DFT results

With rev-vdW-DF2, we obtain for Ga4InP2Sb3 [R3m, rhombohedral] (at the lattice parameters of InGa4P2As3) a density of states within about 0.2 eV of the Fermi level of 0.026 states/eV per atom.
Calculations on CdGa4Sb4Se [R3m] with PET-OMAD-S (machine-learned potential) yield a volume of 28 Å³ per atom.
With SCAN, we obtain for InIr2Y2 [Immm, orthorhombic] a density of states within about 0.2 eV of the Fermi level of 0.654 states/eV per atom.
With HSE, we obtain for Al5CoW [P4/mmm, tetragonal] a bulk modulus of 147 GPa.
Calculations on GaN2Sc [P3m1, trigonal] (-4.5% uniaxial deformation along [1-100]) with r²SCAN yield a lowest optical phonon at the zone centre (negative if imaginary) of 137.5 cm⁻¹.
With HISS, we obtain for C4Mo2NbTi [Pmm2, orthorhombic] a calculated band gap of 0.0 eV.
Calculations on GeSe6Sn2 [R-3, rhombohedral] with HSE06+D3(BJ) yield a calculated smallest direct gap of 1.186 eV.
With r²SCAN, we obtain for CaMoO4 [P21/c, monoclinic] (remark: without LO-TO splitting) a highest zone-center phonon of 974 cm⁻¹. Experimentally, CaMoO4 (scheelite, I41/a) has a highest zone-centre phonon of 880 cm⁻¹ (powder, Raman).
With PET-OMat-S+D3(BJ) (machine-learned potential), we obtain for CsKLa2O4 [P-6m2] (remark: without LO-TO splitting) a highest zone-center phonon of 430 cm⁻¹.
With r²SCAN, we obtain for LuC3O6H3 [R3m, rhombohedral] (remark: without LO-TO splitting) a highest zone-center phonon of 3085 cm⁻¹.
Calculations on LaPbPd [P63mc, hexagonal] with PET-OMAD-S (machine-learned potential) (remark: without LO-TO splitting) yield a highest zone-center phonon of 129 cm⁻¹.
Calculations on GeN2O8Sr [C2/m, monoclinic] with HSE (remark: without LO-TO splitting) yield a highest zone-center phonon of 1151 cm⁻¹.
With r²SCAN, we obtain for Al2As4Ga5Sb3 [R3m, rhombohedral] (ε_biax = -1.5% in the (10-10) plane, all other strains zero) a mean distance to the nearest neighbour of 2.480 Å, a shortest distance from Al to its first shell of neighbours of 2.432 Å and a longest distance from Al to its first shell of neighbours of 2.637 Å.
With vdW-DF3-opt1, we obtain for RbBrF2 [R-3m] a lowest optical phonon at the zone centre (negative if imaginary) of 72.70 cm⁻¹.
With HSE, we obtain for HfZr2 [P6/mmm, hexagonal] (-1% (0001) biaxial strain) a lowest optical phonon at the zone centre (negative if imaginary) of 113.2 cm⁻¹.
Calculations on Au2GeHgS2Te2 [Fmm2, orthorhombic] with r²SCAN (remark: doubtful: two programs disagree under PBEsol) yield a lattice constant a of 8.474 Å.
With GGA-PBEsol, we obtain for CHf2Sn [R3m, rhombohedral] (remark: without LO-TO splitting) a highest zone-center phonon of 598 cm⁻¹.
With r²SCAN, we obtain for LaTe2Tl [R3m, rhombohedral] (at the lattice parameters of KLaTe2) a mean distance to the nearest neighbour of 3.320 Å and a mean distance from the Tl site to its 6 nearest neighbours of 3.600 Å.
With r²SCAN+D3(BJ), we obtain for Ga2N4SiZn [I-42m, tetragonal] a static dielectric constant of 9.
Calculations on AgLiNaSb [P63mc, hexagonal] (+0.5% (0001) biaxial strain) with PET-OMat-S (machine-learned potential) yield an energy relative to the unstrained cell of 0.271 meV/atom and a mean in-plane stress, positive in tension of 0.381 GPa.
Calculations on 1T-PtS2 [P-3m1, trigonal] (P = 3 GPa) with PET-OMat-S+D3(BJ) (machine-learned potential) yield a volume of 16 Å³ per atom. Experimentally, PtS2 (P-3m1) at ambient pressure has a volume of 18.26 Å³/atom (diffraction).
With GFN1-xTB (tight binding), we obtain for GeSi5 [P3m1, trigonal] (-0.75% (0001) biaxial strain) a calculated smallest direct gap of 1.081 eV.
With PET-OMat-S (machine-learned potential), we obtain for AgAl3Ti2 [P3m1, trigonal] a shear modulus (Hill average) of 32.00 GPa, a Young's modulus (Hill average) of 86.00 GPa, an elastic constant C11 of 132.7 GPa, an elastic constant C12 of 77.87 GPa, an elastic constant C13 of 51.07 GPa and an elastic constant C33 of 205.0 GPa.
Calculations on Mn2NbZr [P4/mmm, tetragonal] with PET-OMat-S (machine-learned potential) yield a volume of 15 Å³ per atom.